DFT results

r2SCAN gives monoclinic Cu2SiS3 in Cc (+1.5% biaxial strain in the (001) plane) a lowest optical-branch frequency at the BZ center (negative for an imaginary mode) of 66.95 cm^-1, an average ε_∞ of 7.813 and a zero-frequency electronic refractive index (directional average) of 2.795.
HSE06 gives V4Rh in I4/m an atomic volume of 13 Å³/atom.
r2SCAN predicts that FeAl in Imma (+1% biaxial strain in the (001) plane) has an atomic volume of 13 Å³/atom. Experiment gives unstrained FeAl (Pm-3m) a volume of 12.32 Å³/atom (diffraction).
PBEsol gives GeSn3Te3Se in Amm2 a modulus of rigidity (Hill average) of 25.49 GPa, an isotropic Young's modulus in the Voigt–Reuss–Hill (VRH) scheme of 63.50 GPa, an isotropic Poisson ratio (VRH) of 0.246, a longitudinal sound velocity v_l (polycrystalline) of 3.446 km s⁻¹, a transverse acoustic velocity v_T in polycrystalline form of 2.001 km s⁻¹ and a Debye temperature Θ_D from the average sound velocity of 215.1 K.
HSE06 gives ZrS2 in Pca21 a computed band-gap energy of 1.8 eV. Measurements on ZrS2 (1T, P-3m1) find a band gap of 1.7 eV.
r2SCAN+SOC gives ZrPt8 in I4/mmm a density of states N(E) averaged over approximately E_F ± 0.4 eV of 0.815 states/eV per atom.
HSE06 gives Y2LuFeO in P4/mmm (at 15 GPa) a maximum spin magnetic moment on a single atom of 3.065 μB.
PBE0 gives HfZr2TiO8 in Cmm2 a computed direct band gap of 5.013 eV.
rVV10 predicts that Sn3Pt2S8Se2 in P3m1 (-1% uniaxial strain along [11-20]) (remark: without LO-TO splitting) has a top zone-centre optical mode of 333 cm^-1.
M08-HX gives Pb3Hf2SnO9 in P3m1 a computed direct band gap of 6.959 eV.
r2SCAN predicts that Ga7NP6 in I-4m2 has a m_h* (harmonic average over directions) of 0.241 m_0.
PBEsol gives Ga5Sb3Te3 in Pmm2 a bulk modulus K of 36 GPa.
rigid-ion Morse (force field) gives Al4GeO8 in C2/m (+2% uniaxial strain along [100]) an atomic volume of 10 Å³/atom.
PBEsol gives CuAuZnGeSe4 in I-4 an atomic volume of 23 Å³/atom.
PBEsol gives Sc4AsP2Te in Cmmm (remark: without LO-TO splitting) a top zone-centre optical mode of 301 cm^-1.
PET-OMAD-S+D3(BJ) (machine-learned potential) gives Cd5S3Te2 in I-4m2 (-1.5% uniaxial strain along [001]) (remark: without LO-TO splitting) a top zone-centre optical mode of 287 cm^-1.
MS1 gives tetragonal KN3 (-2% uniaxial strain along [100]) a computed direct band gap of 4.623 eV.
PBEsol predicts that NaLiMgTe2 in P3m1 has an elastic stiffness constant C13 of 13.62 GPa, an elastic stiffness constant C33 of 35.13 GPa, an elastic stiffness constant C44 of 12.28 GPa, an isotropic Poisson ratio (VRH) of 0.272, a longitudinal sound velocity v_l (polycrystalline) of 3.386 km s⁻¹ and a transverse acoustic velocity v_T in polycrystalline form of 1.894 km s⁻¹.
PBEsol gives Na2BeGeSe3S in P1 (+1.5% biaxial strain in the (001) plane) a computed direct band gap of 2.092 eV.
r2SCAN+D3(BJ) predicts that CdIn2SnO6 in R3 has an E_form of -1.8 eV atom⁻¹.
r2SCAN+D3(BJ) predicts that HfTaSnSe6 in P3m1 has an atomic volume of 24 Å³/atom.
r2SCAN predicts that MgZn3O4 in I-42m (+0.5% uniaxial strain along [100]) has a cell length c of 9.084 angstrom, a crystal density of 4.984 g/cm^3, an average nearest-neighbor distance of 1.967 angstrom, a smallest first-neighbour distance of magnesium of 1.960 angstrom, a longest center-to-vertex distance in the Mg coordination polyhedron of 1.960 angstrom and a mean strain normal to the load axis of -0.220 %.
HISS predicts that Zr3TiO in Pm-3m has an isotropic Poisson ratio (VRH) of 0.238, a longitudinal sound velocity v_l (polycrystalline) of 6.587 km s⁻¹, a transverse acoustic velocity v_T in polycrystalline form of 3.863 km s⁻¹ and a Debye temperature Θ_D from the average sound velocity of 487.7 K.
r2SCAN predicts that SrMgZn2H7F in Amm2 has an E_form of -0.5 eV atom⁻¹.